{"formula": "In2Al3P5", "sg": "Imm2", "case": "(100) surface, 6.0 Å film", "xc": "DFT-HSE06", "valence band maximum below the vacuum level [eV]": 5.97}
{"formula": "β-MgCl2", "sg": "P-3m1", "case": "sheet, 2 layers", "xc": "rSCAN", "valence band maximum below the vacuum level [eV]": 8.61}
{"formula": "CdHgBr4 (cadmium mercury bromide)", "case": "atomically thin sheet", "xc": "HSE06@PBE", "valence band maximum below the vacuum level [eV]": 7.86}
{"formula": "SiSe2", "sg": "I-42d", "case": "(110) surface, 6.0 Å film", "xc": "AM05", "valence band maximum below the vacuum level [eV]": 6.07}
{"formula": "rutile SnO2", "sg": "P42/mnm", "case": "(100) surface, 11.9 Å film", "xc": "DFT (LDA)", "valence band maximum below the vacuum level [eV]": 8.41, "measured": "SnO2 (P42/mnm): ionisation energy 8.6 eV"}
{"formula": "SrGaSiH", "sg": "P3m1", "case": "(11-20) surface, 6.3 Å film", "xc": "rSCAN", "valence band maximum below the vacuum level [eV]": 4.03}
{"formula": "GeSb2Te4 (GST124)", "sg": "R3m, #160", "case": "atomically thin sheet, 2L", "xc": "DFT-HSE06", "remark": "doubtful", "valence band maximum below the vacuum level [eV]": 4.22}
{"formula": "Si3H", "case": "sheet", "xc": "HSE06@PBE", "valence band maximum below the vacuum level [eV]": 4.95}
{"formula": "Na2MgCl4 (sodium magnesium chloride)", "sg": "Pbam, #55", "case": "(100)-oriented surface, 17.2 Å thick layer", "xc": "PBEsol+D3", "valence band maximum below the vacuum level [eV]": 6.47}
{"formula": "Mg4ZnO5", "sg": "Immm", "case": "(010) surface, 8.4 Å film", "xc": "HSE06@PBE", "valence band maximum below the vacuum level [eV]": 6.32}
{"formula": "tetragonal SrTiO3", "sg": "I4/mcm", "case": "(100) surface, 8.3 Å film", "xc": "DFT-r2SCAN", "valence band maximum below the vacuum level [eV]": 6.36, "measured": "SrTiO3 (cubic perovskite, Pm-3m): ionisation energy 7.5 eV ((001) face, photoelectron spectroscopy)"}
{"formula": "CdZnSSe(11-20) surface", "sg": "P3m1, #156", "case": "8.2 Å thick layer", "xc": "HSE06@PBE", "valence band maximum below the vacuum level [eV]": 6.68}
{"formula": "Li2TaSbO6(11-20) surface", "sg": "R-3, #148", "case": "10.3 Å thick layer", "xc": "DFT-PBEsol", "valence band maximum below the vacuum level [eV]": 7.16}
{"formula": "YSc2In2N5 (yttrium scandium indium nitride)", "sg": "Imm2, #44", "case": "(010)-oriented surface, 4.6 Å thick layer", "xc": "r2SCAN+rVV10", "valence band maximum below the vacuum level [eV]": 4.05}
{"formula": "rock-salt NaCl", "sg": "Fm-3m", "case": "(110) surface, 8.0 Å film", "xc": "DFT-r2SCAN", "valence band maximum below the vacuum level [eV]": 6.67, "measured": "NaCl (Fm-3m): ionisation energy 8.54 eV (photoelectric threshold)"}
{"formula": "BiSbSeTe2", "sg": "C2/m, #12", "case": "atomically thin sheet, 3L", "xc": "PBE+D3", "valence band maximum below the vacuum level [eV]": 4.84}
{"formula": "zircon-type BNbO4(110) surface", "case": "8.7 Å thick layer", "xc": "DFT-PBE", "valence band maximum below the vacuum level [eV]": 7.83}
{"formula": "Hg5Se4Te(100) surface", "sg": "I-4m2, #119", "case": "4.4 Å thick layer", "xc": "DFT-HSE06", "valence band maximum below the vacuum level [eV]": 5.66}
{"formula": "KH", "sg": "Fm-3m", "case": "(001) surface, 11.2 Å film", "xc": "revPBE", "valence band maximum below the vacuum level [eV]": 3.73}
{"formula": "ZrNF (zirconium nitride fluoride)", "sg": "F-43m, #216", "case": "(110)-oriented surface, 3.6 Å thick layer", "xc": "DFT-PBEsol", "valence band maximum below the vacuum level [eV]": 5.68}
{"formula": "CdZnO2", "case": "(11-20) film, about 8 Å thick (on the ordered crystal's own axes), with Hg for the outermost Cd", "xc": "DFT-PBEsol", "valence band maximum below the vacuum level [eV]": 6.13}
{"formula": "In2GaAl2P5 (indium gallium aluminum phosphide)", "sg": "R3m, #160", "case": "(11-20)-oriented surface, 8.0 Å thick layer", "xc": "LAK", "valence band maximum below the vacuum level [eV]": 5.86}
{"formula": "zinc-blende CdS", "sg": "F-43m", "case": "(110) surface, 12.4 Å film", "xc": "DFT (LDA)", "valence band maximum below the vacuum level [eV]": 6.17, "measured": "CdS (phase not stated): ionisation energy 6.7 eV (single crystal, (110) face, 1x1 surface)"}
{"formula": "m-hafnia(010) surface", "case": "5.2 Å thick layer", "xc": "HSE06@PBE", "valence band maximum below the vacuum level [eV]": 5.08}